Calculated properties

Calculations on NaCuNb2O6 (#146) with MACE-MPA-0 (machine-learned potential) yield an isotropic shear modulus μ (Hill approximation) of 37.83 GPa, an isotropic Young's modulus in the Voigt–Reuss–Hill (VRH) scheme of 103.3 GPa, a stiffness matrix element C11 of 200.8 GPa, a stiffness matrix element C12 of 122.5 GPa, a stiffness matrix element C13 of 82.36 GPa and a stiffness matrix element C33 of 181.8 GPa.

Calculations on BaCaHf2O6 (#123) with SevenNet-l3i5 (machine-learned potential) yield an isotropic shear modulus μ (Hill approximation) of 88.18 GPa, an isotropic Young's modulus in the Voigt–Reuss–Hill (VRH) scheme of 224.0 GPa, a stiffness matrix element C11 of 326.1 GPa, a stiffness matrix element C12 of 83.61 GPa, a stiffness matrix element C13 of 77.74 GPa and a stiffness matrix element C33 of 329.6 GPa.

With MACE-MPA-0+D3(BJ) (machine-learned potential), we obtain for InScO3 (#155) an isotropic shear modulus μ (Hill approximation) of 69.86 GPa, an isotropic Young's modulus in the Voigt–Reuss–Hill (VRH) scheme of 183.8 GPa, a stiffness matrix element C11 of 278.0 GPa, a stiffness matrix element C12 of 140.1 GPa, a stiffness matrix element C13 of 111.2 GPa and a stiffness matrix element C33 of 229.7 GPa.

With EAM (force field), we obtain for platinum (#225) an isotropic shear modulus μ (Hill approximation) of 62.13 GPa, an isotropic Young's modulus in the Voigt–Reuss–Hill (VRH) scheme of 173.6 GPa, a stiffness matrix element C11 of 341.8 GPa, a stiffness matrix element C12 of 250.0 GPa, a stiffness matrix element C44 of 76.09 GPa and a Hill-averaged Poisson ratio of 0.397. In the lab, it shows a shear modulus of 64.1 GPa, a Young's modulus of 168 GPa (293 K), a C11 of 347 GPa (fcc), a C12 of 250.7 GPa (cubic, single crystal), a C44 of 76.5 GPa (fcc) and a Poisson's ratio of 0.39.

Calculations on B1 zirconium mononitride with DFT-PBEsol (remark: doubtful) yield an isotropic shear modulus μ (Hill approximation) of 161.9 GPa, a stiffness matrix element C11 of 589.5 GPa, a Hill-averaged Poisson ratio of 0.250, a longitudinal acoustic velocity (polycrystalline average) of 8.104 km/s, a polycrystalline shear wave velocity of 4.679 km/s and a Debye temperature ΘD from the average sound velocity of 679.1 K. Experiment gives it a shear modulus of 160 GPa, a C11 of 471 GPa (rock salt), a Poisson's ratio of 0.26 and a Debye temperature of 515 K (calorimetric, heat capacity).

Calculations on hexagonal argentous oxide (#164) with PET-OMat-S (machine-learned potential) yield an isotropic shear modulus μ (Hill approximation) of 27.08 GPa, an isotropic Young's modulus in the Voigt–Reuss–Hill (VRH) scheme of 74.16 GPa, a stiffness matrix element C11 of 115.5 GPa, a stiffness matrix element C12 of 62.28 GPa, a stiffness matrix element C13 of 95.66 GPa and a stiffness matrix element C33 of 167.7 GPa.

Calculations on HgZnSTe (P3m1) with Stillinger-Weber (force field) yield an isotropic shear modulus μ (Hill approximation) of 22.02 GPa, an isotropic Young's modulus in the Voigt–Reuss–Hill (VRH) scheme of 60.16 GPa, a stiffness matrix element C11 of 110.0 GPa, a stiffness matrix element C12 of 65.93 GPa, a stiffness matrix element C13 of 56.10 GPa and a stiffness matrix element C33 of 100.6 GPa.

With DFT-r2SCAN, we obtain for In4PN3 (#215) an isotropic shear modulus μ (Hill approximation) of 44.85 GPa, an isotropic Young's modulus in the Voigt–Reuss–Hill (VRH) scheme of 118.9 GPa, a stiffness matrix element C11 of 150.1 GPa, a stiffness matrix element C12 of 94.99 GPa, a stiffness matrix element C44 of 62.18 GPa and a Hill-averaged Poisson ratio of 0.325.

With MACE-MPA-0 (machine-learned potential), we obtain for HgMnSSe (#156) (remark: not the ground state) an isotropic shear modulus μ (Hill approximation) of 10.40 GPa, an isotropic Young's modulus in the Voigt–Reuss–Hill (VRH) scheme of 28.91 GPa, a stiffness matrix element C11 of 55.88 GPa, a stiffness matrix element C12 of 38.50 GPa, a stiffness matrix element C13 of 32.47 GPa and a stiffness matrix element C33 of 74.46 GPa.

With PET-OMat-S (machine-learned potential), we obtain for AlSc4N5 (#166) an isotropic shear modulus μ (Hill approximation) of 139.3 GPa, an isotropic Young's modulus in the Voigt–Reuss–Hill (VRH) scheme of 338.9 GPa, a stiffness matrix element C11 of 397.3 GPa, a stiffness matrix element C12 of 111.8 GPa, a stiffness matrix element C13 of 85.89 GPa and a stiffness matrix element C33 of 432.1 GPa.

With MACE-MPA-0 (machine-learned potential), we obtain for Ag6InSn (P4/mmm) an isotropic shear modulus μ (Hill approximation) of 16.77 GPa, an isotropic Young's modulus in the Voigt–Reuss–Hill (VRH) scheme of 46.43 GPa, a stiffness matrix element C11 of 80.49 GPa, a stiffness matrix element C12 of 59.93 GPa, a stiffness matrix element C13 of 60.32 GPa and a stiffness matrix element C33 of 80.33 GPa.

Calculations on Mo4S2SeTe5 (#156) with rev-vdW-DF2 (remark: doubtful) yield an isotropic shear modulus μ (Hill approximation) of 28.68 GPa, an isotropic Young's modulus in the Voigt–Reuss–Hill (VRH) scheme of 70.87 GPa, a stiffness matrix element C11 of 144.2 GPa, a stiffness matrix element C12 of 37.66 GPa, a stiffness matrix element C13 of 12.83 GPa and a stiffness matrix element C33 of 49.43 GPa.

With PET-OMAD-S (machine-learned potential), we obtain for Hg4CdSeTe4 (#160) an isotropic shear modulus μ (Hill approximation) of 11.90 GPa, an isotropic Young's modulus in the Voigt–Reuss–Hill (VRH) scheme of 32.62 GPa, a stiffness matrix element C11 of 62.72 GPa, a stiffness matrix element C12 of 33.93 GPa, a stiffness matrix element C13 of 29.35 GPa and a stiffness matrix element C33 of 67.32 GPa.

With DFT-PBEsol, we obtain for wurtzite aluminium arsenide an isotropic shear modulus μ (Hill approximation) of 37.99 GPa, an isotropic Young's modulus in the Voigt–Reuss–Hill (VRH) scheme of 96.97 GPa, a stiffness matrix element C11 of 128.2 GPa, a stiffness matrix element C12 of 50.65 GPa and a stiffness matrix element C13 of 36.43 GPa. Measurements on AlAs (F-43m) find a shear modulus of 42.4 GPa and a Young's modulus of 116 GPa.

With MACE-MPA-0 (machine-learned potential), we obtain for Cu2ZnHfO4 (P-3m1) an isotropic shear modulus μ (Hill approximation) of 17.27 GPa, an isotropic Young's modulus in the Voigt–Reuss–Hill (VRH) scheme of 49.78 GPa, a stiffness matrix element C11 of 181.9 GPa, a stiffness matrix element C12 of 89.93 GPa, a stiffness matrix element C13 of 119.9 GPa and a stiffness matrix element C33 of 295.6 GPa.

Calculations on Ga4PAsSb2 (#8) with MACE-MPA-0 (machine-learned potential) yield an isotropic shear modulus μ (Hill approximation) of 30.35 GPa, an isotropic Young's modulus in the Voigt–Reuss–Hill (VRH) scheme of 77.01 GPa, a Hill-averaged Poisson ratio of 0.269, a calculated Vickers hardness (empirical relation) of 4.582 GPa, a longitudinal acoustic velocity (polycrystalline average) of 4.353 km/s and a polycrystalline shear wave velocity of 2.447 km/s.

Calculations on CdZn4O5 (#119) with PET-OMat-S (machine-learned potential) yield an isotropic shear modulus μ (Hill approximation) of 35.34 GPa, an isotropic Young's modulus in the Voigt–Reuss–Hill (VRH) scheme of 96.51 GPa, a stiffness matrix element C11 of 183.5 GPa, a stiffness matrix element C12 of 66.37 GPa, a stiffness matrix element C13 of 107.0 GPa and a stiffness matrix element C33 of 149.4 GPa.

Calculations on In2Ga2AsSb3 (#25) with PET-OMat-S (machine-learned potential) yield an isotropic shear modulus μ (Hill approximation) of 22.60 GPa, an isotropic Young's modulus in the Voigt–Reuss–Hill (VRH) scheme of 57.43 GPa, a Hill-averaged Poisson ratio of 0.271, a calculated Vickers hardness (empirical relation) of 3.413 GPa, a longitudinal acoustic velocity (polycrystalline average) of 3.671 km/s and a polycrystalline shear wave velocity of 2.059 km/s.

Calculations on Cu3PSb (Pmm2) with PET-OMat-S (machine-learned potential) yield an isotropic shear modulus μ (Hill approximation) of 27.97 GPa and an isotropic Young's modulus in the Voigt–Reuss–Hill (VRH) scheme of 74.88 GPa.

Calculations on Na2Ag2SeTe (#99) with PBE+D3 yield an isotropic shear modulus μ (Hill approximation) of 16.75 GPa, an isotropic Young's modulus in the Voigt–Reuss–Hill (VRH) scheme of 43.85 GPa, a stiffness matrix element C11 of 66.09 GPa, a stiffness matrix element C12 of 17.19 GPa and a stiffness matrix element C13 of 29.31 GPa.

With GFN1-xTB (tight binding), we obtain for beta-cuprous chloride an isotropic shear modulus μ (Hill approximation) of 12.29 GPa, an isotropic Young's modulus in the Voigt–Reuss–Hill (VRH) scheme of 34.50 GPa, a stiffness matrix element C11 of 75.17 GPa, a stiffness matrix element C12 of 51.55 GPa and a stiffness matrix element C13 of 48.34 GPa. Experiment gives CuCl (F-43m) a shear modulus of 8.9 GPa and a Young's modulus of 24.8 GPa.

With PET-MAD-S 1.6 (machine-learned potential), we obtain for PtAu (#187) an isotropic shear modulus μ (Hill approximation) of 32.88 GPa, an isotropic Young's modulus in the Voigt–Reuss–Hill (VRH) scheme of 92.82 GPa, an energy relative to the CuPt-type phase of 37.06 meV per atom, a Hill-averaged Poisson ratio of 0.412, a longitudinal acoustic velocity (polycrystalline average) of 3.331 km/s and a polycrystalline shear wave velocity of 1.291 km/s.

With SevenNet-0 (machine-learned potential), we obtain for LuHf2Zr (#25) an isotropic shear modulus μ (Hill approximation) of 10.30 GPa, an isotropic Young's modulus in the Voigt–Reuss–Hill (VRH) scheme of 29.72 GPa, a Hill-averaged Poisson ratio of 0.443, a longitudinal acoustic velocity (polycrystalline average) of 3.047 km/s, a polycrystalline shear wave velocity of 0.978 km/s and a Debye temperature ΘD from the average sound velocity of 114.9 K.

Calculations on Ca3BiCl3 (#221) with PET-OMat-S+D3(BJ) (machine-learned potential) yield an isotropic shear modulus μ (Hill approximation) of 18.62 GPa, an isotropic Young's modulus in the Voigt–Reuss–Hill (VRH) scheme of 46.70 GPa, a stiffness matrix element C11 of 79.03 GPa, a stiffness matrix element C12 of 7.93 GPa, a stiffness matrix element C44 of 11.71 GPa and a Hill-averaged Poisson ratio of 0.254.

Calculations on CdHg4S5 (#44) with Stillinger-Weber (force field) yield an isotropic shear modulus μ (Hill approximation) of 27.19 GPa, an isotropic Young's modulus in the Voigt–Reuss–Hill (VRH) scheme of 71.85 GPa, a Hill-averaged Poisson ratio of 0.321, a longitudinal acoustic velocity (polycrystalline average) of 3.808 km/s, a polycrystalline shear wave velocity of 1.954 km/s and a Debye temperature ΘD from the average sound velocity of 222.6 K.

With DFT-PBE, we obtain for cassiterite (stannic oxide) (Imma input geometry) an isotropic shear modulus μ (Hill approximation) of 84.32 GPa, an isotropic Young's modulus in the Voigt–Reuss–Hill (VRH) scheme of 217.4 GPa, a stiffness matrix element C11 of 209.6 GPa, a stiffness matrix element C12 of 140.4 GPa, a stiffness matrix element C13 of 128.0 GPa and a stiffness matrix element C33 of 376.6 GPa. Experimentally, it has a shear modulus of 101.8 GPa (cassiterite (rutile structure), 298 K, isotropic average), a Young's modulus of 230 GPa (typical, dense ceramic), a C11 of 262 GPa (single crystal, ultrasonic pulse superposition), a C12 of 177 GPa (single crystal, ultrasonic pulse superposition), a C13 of 156 GPa (single crystal, ultrasonic pulse superposition) and a C33 of 449.6 GPa (cassiterite (rutile structure), 298 K).

With DFT-PBEsol, we obtain for diamond cubic Si (Fd-3m) an isotropic shear modulus μ (Hill approximation) of 61.63 GPa, an isotropic Young's modulus in the Voigt–Reuss–Hill (VRH) scheme of 151.6 GPa, a stiffness matrix element C11 of 156.4 GPa, a stiffness matrix element C12 of 62.39 GPa and a stiffness matrix element C44 of 73.86 GPa. Experiment gives it a shear modulus of 64 GPa (300 K), a Young's modulus of 160 GPa (roughly), a C11 of 165.7 GPa (diamond cubic, single crystal, 300 K, picosecond acoustics phonon imaging), a C12 of 64 GPa (single crystal, 300 K) and a C44 of 80 GPa (cubic, single crystal, 298 K, adiabatic).

Calculations on Ge3Si7 (#160) with PET-OMAD-S (machine-learned potential) yield an isotropic shear modulus μ (Hill approximation) of 46.72 GPa, an isotropic Young's modulus in the Voigt–Reuss–Hill (VRH) scheme of 117.5 GPa, a stiffness matrix element C11 of 150.4 GPa, a stiffness matrix element C12 of 50.79 GPa, a stiffness matrix element C13 of 41.71 GPa and a stiffness matrix element C33 of 157.9 GPa.

With MACE-MPA-0 (machine-learned potential), we obtain for MgZnSn2O6 (R3) an isotropic shear modulus μ (Hill approximation) of 57.72 GPa, an isotropic Young's modulus in the Voigt–Reuss–Hill (VRH) scheme of 153.1 GPa, a stiffness matrix element C11 of 269.2 GPa, a stiffness matrix element C12 of 125.2 GPa, a stiffness matrix element C13 of 84.10 GPa and a stiffness matrix element C33 of 215.7 GPa.

With PET-OMAD-S (machine-learned potential), we obtain for TiNbGe2Si2 (F222) an isotropic shear modulus μ (Hill approximation) of 104.7 GPa, an isotropic Young's modulus in the Voigt–Reuss–Hill (VRH) scheme of 251.5 GPa, a Hill-averaged Poisson ratio of 0.201, a longitudinal acoustic velocity (polycrystalline average) of 6.638 km/s, a polycrystalline shear wave velocity of 4.060 km/s and a Debye temperature ΘD from the average sound velocity of 542.2 K.

Calculations on MnZrO3 (#161) with rigid-ion Morse (force field) yield an isotropic shear modulus μ (Hill approximation) of 93.07 GPa, an isotropic Young's modulus in the Voigt–Reuss–Hill (VRH) scheme of 237.5 GPa, a Hill-averaged Poisson ratio of 0.276, a longitudinal acoustic velocity (polycrystalline average) of 7.591 km/s, a polycrystalline shear wave velocity of 4.223 km/s and a Debye temperature ΘD from the average sound velocity of 605.7 K.

With DFT-PBEsol, we obtain for cesium tin triiodide (#221) (constrained to the CsSnBr3 lattice) an isotropic shear modulus μ (Hill approximation) of 12.75 GPa, an isotropic Young's modulus in the Voigt–Reuss–Hill (VRH) scheme of 34.56 GPa, a stiffness matrix element C11 of 89.18 GPa, a stiffness matrix element C12 of 15.19 GPa, a stiffness matrix element C44 of 5.03 GPa and a Hill-averaged Poisson ratio of 0.355.